{"formula": "Rh2LaO6", "sg": "P-31m", "xc": "DFT-r2SCAN", "volume per atom [A^3/atom]": 13.3}
{"formula": "Rh5NbZr6", "sg": "Immm", "xc": "DFT-r2SCAN", "volume per atom [A^3/atom]": 17.9}
{"formula": "ZnHgMgS3", "sg": "Imm2", "xc": "DFT-PBEsol", "volume per atom [A^3/atom]": 22.3}
{"formula": "AgSi2P3", "sg": "Cm", "xc": "SevenNet-l3i5 (machine-learned potential)", "volume per atom [A^3/atom]": 19.4}
{"formula": "Sn6PdBa2", "sg": "P-3m1", "xc": "PET-OMAD-S (machine-learned potential)", "volume per atom [A^3/atom]": 27.9}
{"formula": "Mg2BaO3", "sg": "Immm", "xc": "DFT-PBEsol", "volume per atom [A^3/atom]": 13.1}
{"formula": "SnIrTiLi", "sg": "F-43m", "xc": "DFT-PBEsol", "volume per atom [A^3/atom]": 15.2}
{"formula": "lithium orthoantimonate", "sg": "P2/c", "xc": "DFT-r2SCAN", "volume per atom [A^3/atom]": 9.4, "measured": "volume 9.49 Å³/atom (293 K, diffraction)"}
{"formula": "Ga4Cu16ScGd3", "sg": "P-43m", "xc": "PET-OMat-S (machine-learned potential)", "volume per atom [A^3/atom]": 14.9}
{"formula": "CsCNSe", "sg": "Pnma", "xc": "DFT-r2SCAN", "volume per atom [A^3/atom]": 28.3}
{"formula": "CaB2C2", "sg": "I4/mcm", "xc": "PET-OMAD-S (machine-learned potential)", "volume per atom [A^3/atom]": 10.3}
{"formula": "PtMoTiTa", "sg": "I4/mmm", "xc": "EAM (force field)", "volume per atom [A^3/atom]": 16.8}